formula, symmetry, case, functional, remark, result, lab value
orthorhombic Au₁₄CuGe, Amm2, -, r²SCAN, -, lattice constant a 9.488 Å; lattice constant b 6.077 Å; lattice constant c 9.572 Å, -
triclinic MgCu₂Zn₁₀, P1̄, -, r²SCAN, "doubtful: the k-mesh, or the interpolation on it, may be too coarse", lattice constant a 5.042 Å; lattice constant b 6.437 Å; lattice constant c 6.649 Å, -
rhombohedral ordered Ge₀.₆₈₇₅Si₀.₃₁₂₅, R3m, "aluminum atom occupying a germanium lattice site (Al_Ge) (site 8 of 11), Al doping level: 3.03%", r²SCAN, -, lattice constant a 3.959 Å; lattice constant c 77.51 Å; mean distance from the doped site to its 4 nearest neighbours 2.444 Å; change in volume per atom 0.271 %, -
orthorhombic RbKAuP, Amm2, "sulfur atom occupying a phosphorus lattice site (S_P) (6-fold site), sublattice concentration 1/8", r²SCAN, -, lattice constant a 6.217 Å; lattice constant b 9.993 Å; lattice constant c 7.564 Å; mean distance from the doped site to its 2 nearest neighbours 2.503 Å; change in volume per atom -1.322 %, -
Cs2NbI6, Fm-3m, -, r²SCAN, -, lattice constant a 11.65 Å; density 4.699 g/cm³; mean distance to the nearest neighbour 3.101 Å; mean distance from Cs to its 12 nearest neighbours 4.122 Å, -
tetragonal NbVMn₂, P4/mmm, "magnesium atom occupying a manganese lattice site (Mg_Mn), Mg doping level: 25%", r²SCAN, -, lattice constant a 2.983 Å; lattice constant c 6.199 Å; mean distance from the doped site to its 14 nearest neighbours 2.820 Å; change in volume per atom 6.526 %, -
cubic elpasolite Rb₂NaHoF₆, -, -, PBEsol, -, lattice constant a 8.838 Å, -
cubic Sr₆ZrO₈, Fm3̄m, -, r²SCAN, -, lattice constant a 10.16 Å, -
CrB-type ScSi, -, -, r²SCAN, -, lattice constant a 3.995 Å; lattice constant b 9.893 Å; lattice constant c 3.660 Å; density 3.354 g/cm³; mean distance to the nearest neighbour 2.599 Å; shortest distance between two atoms 2.428 Å, "a = 3.988, b = 9.882, c = 3.659 Å (powder, experimental cell quoted from ICSD 42946, on the paper's own axes), density = 3.363 g/cm³ (X-ray)"
orthorhombic TiMoSiGe, Pmm2, -, r²SCAN, -, lattice constant a 2.998 Å; lattice constant b 7.841 Å; lattice constant c 5.237 Å, -
cubic ZnAg, Fd3̄m, -, r²SCAN, -, lattice constant a 7.960 Å; density 9.126 g/cm³; mean distance to the nearest neighbour 2.814 Å; mean distance from Ag to its 12 nearest neighbours 2.814 Å, -
CrPd3Au2, P2/m, "Co substituting for Pd (next to 6 Au, 2 Cr and 4 Pd), 1 in 12", PBEsol, -, lattice constant a 3.923 Å; lattice constant b 3.864 Å; lattice constant c 6.259 Å; mean distance from the doped site to its 12 nearest neighbours 2.751 Å; change in volume per atom -0.933 %, -
orthorhombic La₂Pd₃AuP₄, C222, "tellurium atom occupying a phosphorus lattice site (Te_P) (site 2 of 3), sublattice concentration 1/12", r²SCAN, -, lattice constant a 6.288 Å; lattice constant b 6.266 Å; lattice constant c 9.617 Å; mean distance from the doped site to its 4 nearest neighbours 2.630 Å; change in volume per atom 2.735 %, -
orthorhombic Na₃AlAs₂, Ibam, "selenium atom occupying an arsenic lattice site (Se_As), sublattice concentration 1/16", r²SCAN, -, lattice constant a 6.955 Å; lattice constant b 13.60 Å; lattice constant c 6.179 Å; mean distance from the doped site to its 2 nearest neighbours 2.599 Å; change in volume per atom 0.865 %, -
orthorhombic AgCu₃Al₁₂, Fmmm, -, r²SCAN, -, lattice constant a 5.585 Å; lattice constant b 5.590 Å; lattice constant c 30.78 Å, -
α-CdP₂, -, "platinum atom occupying a phosphorus lattice site (Pt_P) (site 1 of 2), sublattice concentration 1/32", r²SCAN, -, lattice constant a 9.922 Å; lattice constant b 5.415 Å; lattice constant c 5.246 Å; mean distance from the doped site to its 2 nearest neighbours 2.249 Å; change in volume per atom 0.417 %, -
Na3Ca3InP4, P63mc, "Sn substituting for In, 1 in 4", r²SCAN, -, lattice constant a 9.374 Å; lattice constant c 7.087 Å; mean distance from the doped site to its 4 nearest neighbours 2.530 Å; change in volume per atom 0.169 %, -
triclinic AgMnInTe₃, P1, "selenium atom occupying a tellurium lattice site (Se_Te) (next to 1 Ag, 1 In and 2 Mn), sublattice concentration 1/18", r²SCAN, -, lattice constant a 4.522 Å; lattice constant b 6.418 Å; lattice constant c 7.826 Å; mean distance from the doped site to its 4 nearest neighbours 2.613 Å; change in volume per atom -1.185 %, -
triclinic CuC₄NH₃I, P1̄, -, HSE06+D3, -, lattice constant a 4.310 Å; lattice constant b 7.719 Å; lattice constant c 9.000 Å; density 3.218 g/cm³; mean distance to the nearest neighbour 1.385 Å; mean spacing of the layers 6.812 Å, "a = 4.311, b = 7.751, c = 9.098 Å (single crystal, 294 K, single-crystal X-ray diffraction, on the paper's own axes)"
monoclinic CsRbAg₂ZrTe₄, P2, -, HSE06, -, lattice constant a 6.632 Å; lattice constant b 6.615 Å; lattice constant c 8.258 Å, -
monoclinic La₃Rh₁₈Ga₂Si₁₀, C2, middle dopant–dopant configuration, r²SCAN, -, lattice constant a 10.42 Å; lattice constant b 12.13 Å; lattice constant c 8.044 Å; shortest distance between the two Ga atoms 3.808 Å, -
Cd2ZnS3, Cm, -, r²SCAN, -, lattice constant a 14.98 Å; lattice constant b 4.023 Å; lattice constant c 9.650 Å, -
Mn6CoPt, P4/mmm, "Ni substituting for Co, 1 in 4", PBEsol, doubtful, lattice constant a 3.577 Å; lattice constant c 7.095 Å; mean distance from the doped site to its 12 nearest neighbours 2.486 Å; change in volume per atom 0.048 %, -
trigonal NbW₃S₅Te₃, P3m1, "phosphorus atom occupying a sulfur lattice site (P_S) (site 3 of 5), sublattice concentration 1/15", r²SCAN+D3(BJ), -, lattice constant a 3.341 Å; lattice constant c 25.70 Å; mean distance from the doped site to its 3 nearest neighbours 2.446 Å; change in volume per atom -0.437 %, -